Computed values

Compound  Space group  System  Theory  Result  measured
TaMo3C4  Cmmm  -  TPSS  mean density of states in a window of roughly ±0.2 eV centred on E_F 0.549 states/eV per atom  -
AuBiSSe  R3m  -  r2SCAN meta-GGA  mean density of states in a window of roughly ±0.2 eV centred on E_F 0.148 states/eV per atom  -
Ni3Cu3Sn2  Pm  uniaxially strained by -3% along [100]  r2SCAN meta-GGA  mean density of states in a window of roughly ±0.2 eV centred on E_F 0.445 states/eV per atom; total energy per atom referenced to zero strain 3.296 meV/atom; uniaxial stress (tension positive) -2.720 GPa  -
AuLiGa2  Fm-3m  -  LDA+SOC  mean density of states in a window of roughly ±0.2 eV centred on E_F 0.285 states/eV per atom; average Fermi velocity 10.00 10⁵ m/s  -
Ta4VC5  I4/mmm  uniaxially strained by +3% along [100]  GGA-PBE  mean density of states in a window of roughly ±0.2 eV centred on E_F 0.427 states/eV per atom; total energy per atom referenced to zero strain 14.40 meV/atom; uniaxial stress (tension positive) 13.94 GPa  -
LaYCo4P4  C2/m  non-spin-polarized  GGA-PBE  mean density of states in a window of roughly ±0.2 eV centred on E_F 1.222 states/eV per atom; ΔE vs. the FM-initialized calculation 76.58 meV per Co atom  -
hcp Y  P63/mmc  biaxial ε_∥ = +2.4%, (0001) plane  r2SCAN meta-GGA  mean density of states in a window of roughly ±0.2 eV centred on E_F 1.838 states/eV per atom; average Fermi velocity 2.899 10⁵ m/s; total energy per atom referenced to zero strain 10.69 meV/atom; average in-plane stress (tensile positive) 2.156 GPa  -
CoCuGe2  Pmn21  -1% biaxial strain in the (100) plane  GGA-PBE  mean density of states in a window of roughly ±0.2 eV centred on E_F 0.390 states/eV per atom  -
Ti2ZrMoSi4  Pm  uniaxially strained by -1% along [001]  GGA-PBE  mean density of states in a window of roughly ±0.2 eV centred on E_F 0.571 states/eV per atom; total energy per atom referenced to zero strain 0.795 meV/atom; uniaxial stress (tension positive) -1.590 GPa  -
Re3B  Cmcm  uniaxially strained by +2% along [100]  r2SCAN meta-GGA  mean density of states in a window of roughly ±0.2 eV centred on E_F 0.553 states/eV per atom; total energy per atom referenced to zero strain 6.602 meV/atom; uniaxial stress (tension positive) 8.159 GPa  -
CaSnSe2Te  -  two-dimensional structure, at the lattice parameters of PbSnSe2Te  LDA (VWN)  mean density of states in a window of roughly ±0.2 eV centred on E_F 0.797 states/eV per atom  -
Cu3Au-type AuAg3  -  -  GGA-PBEsol  mean density of states in a window of roughly ±0.2 eV centred on E_F 0.307 states/eV per atom  -
Ti6GaSb  P-6m2  under 10 GPa pressure  LDA (VWN)  mean density of states in a window of roughly ±0.2 eV centred on E_F 0.973 states/eV per atom  -
TiSi2TaC4  P3m1  -0.8% biaxial strain in the (11-20) plane  GGA-PBE  mean density of states in a window of roughly ±0.2 eV centred on E_F 0.276 states/eV per atom; total energy per atom referenced to zero strain 2.061 meV/atom; average in-plane stress (tensile positive) -3.159 GPa  -
ordered W0.5Mo0.5RuCo2  Amm2  -  WC  mean density of states in a window of roughly ±0.2 eV centred on E_F 0.777 states/eV per atom  -
Co2B  I4/mcm  at the lattice parameters of Mo2B  GGA-PBEsol  mean density of states in a window of roughly ±0.2 eV centred on E_F 1.141 states/eV per atom; degree of spin polarisation around E_F -71.13 %; max. atomic spin moment m_s 1.419 μ_B  unstrained Co2B (tetragonal CuAl2-type, I4/mcm): ordered moment 0.8 μB (for Co)
Ru3Si  Fm-3m  -  GGA-PBEsol  mean density of states in a window of roughly ±0.2 eV centred on E_F 1.359 states/eV per atom; average Fermi velocity 2.318 10⁵ m/s; degree of spin polarisation around E_F 8.22 %; max. atomic spin moment m_s 0.943 μ_B  -
GePb3C3Sn  Pmm2  uniaxially strained by -0.75% along [100]  r2SCAN meta-GGA  mean density of states in a window of roughly ±0.2 eV centred on E_F 0.161 states/eV per atom; uniaxial stress (tension positive) -0.873 GPa  -
HgGeSb2  R3m  -0.8% uniaxial strain along [0001]  GGA-PBEsol  mean density of states in a window of roughly ±0.2 eV centred on E_F 0.322 states/eV per atom; total energy per atom referenced to zero strain 0.253 meV/atom; uniaxial stress (tension positive) -0.386 GPa  -
NbWN2Br2  Cm  -  r2SCAN+rVV10  mean density of states in a window of roughly ±0.2 eV centred on E_F 0.256 states/eV per atom  -
PdNi3Ge4  Pm  under 3 GPa pressure  GGA-PBE  mean density of states in a window of roughly ±0.2 eV centred on E_F 0.332 states/eV per atom  -
ordered Ge0.5Si0.5SbCl  Pmm2  at the lattice parameters of GeSiBi2Cl2  PBE+D3(BJ)  mean density of states in a window of roughly ±0.2 eV centred on E_F 0.379 states/eV per atom  -
LaY  P-6m2  biaxial ε_∥ = +1.2%, (0001) plane  GGA-PBE  mean density of states in a window of roughly ±0.2 eV centred on E_F 1.868 states/eV per atom; average Fermi velocity 2.705 10⁵ m/s; total energy per atom referenced to zero strain 2.408 meV/atom; average in-plane stress (tensile positive) 0.749 GPa  -
FeVO4  Cmmm  -  GGA-PBEsol  mean density of states in a window of roughly ±0.2 eV centred on E_F 0.696 states/eV per atom; degree of spin polarisation around E_F -67.21 %; max. atomic spin moment m_s 1.409 μ_B  FeVO4 (P-1): ordered moment 4.51 μB (for Fe, the largest of three sites, along the ellipse's major axis, at 2 K, by neutron diffraction)
Ni7Au  Fm-3m  at the lattice parameters of CuNi7  GGA-PBEsol  mean density of states in a window of roughly ±0.2 eV centred on E_F 1.561 states/eV per atom; degree of spin polarisation around E_F -79.36 %; Hill shear modulus 115.2 GPa; Young's modulus (Voigt–Reuss–Hill average) 307.6 GPa; elastic stiffness c11 399.4 GPa; elastic stiffness c12 264.8 GPa  -
MoRhIr2  P3m1  -  GGA-PBEsol  mean density of states in a window of roughly ±0.2 eV centred on E_F 0.903 states/eV per atom; average Fermi velocity 4.454 10⁵ m/s; orientationally averaged unscreened plasma frequency 6.466 eV; ħω_p,ab 7.150 eV; c-axis Drude plasma frequency 4.814 eV; direction-averaged ρλ 6.605 10⁻¹⁶ Ω m²  -
ordered Hf0.25Ti0.75Si  Pmmm  +2% strain along [010], no Poisson relaxation  GGA-PBEsol  mean density of states in a window of roughly ±0.2 eV centred on E_F 0.578 states/eV per atom; total energy per atom referenced to zero strain 2.557 meV/atom; uniaxial stress (tension positive) 2.790 GPa  -
VReTe4  P-6m2  under 0.5 GPa pressure  r2SCAN meta-GGA  mean density of states in a window of roughly ±0.2 eV centred on E_F 0.429 states/eV per atom; degree of spin polarisation around E_F 79.36 %; max. atomic spin moment m_s 1.465 μ_B  -
Ba2MnFeO6  P4/mmm  -  AM05+U  mean density of states in a window of roughly ±0.2 eV centred on E_F 0.356 states/eV per atom; degree of spin polarisation around E_F 28.83 %; max. atomic spin moment m_s 3.743 μ_B  -
Pt6GaSb  P4/mmm  -  r2SCAN meta-GGA  mean density of states in a window of roughly ±0.2 eV centred on E_F 0.377 states/eV per atom  -
SnZnS2  P4mm  -  rev-vdW-DF2  mean density of states in a window of roughly ±0.2 eV centred on E_F 0.179 states/eV per atom; average Fermi velocity 4.180 10⁵ m/s  -
MgSi2  R-3m  uniaxially strained by +1.6% along [0001]  GGA-PBE  mean density of states in a window of roughly ±0.2 eV centred on E_F 0.271 states/eV per atom; average Fermi velocity 7.812 10⁵ m/s  -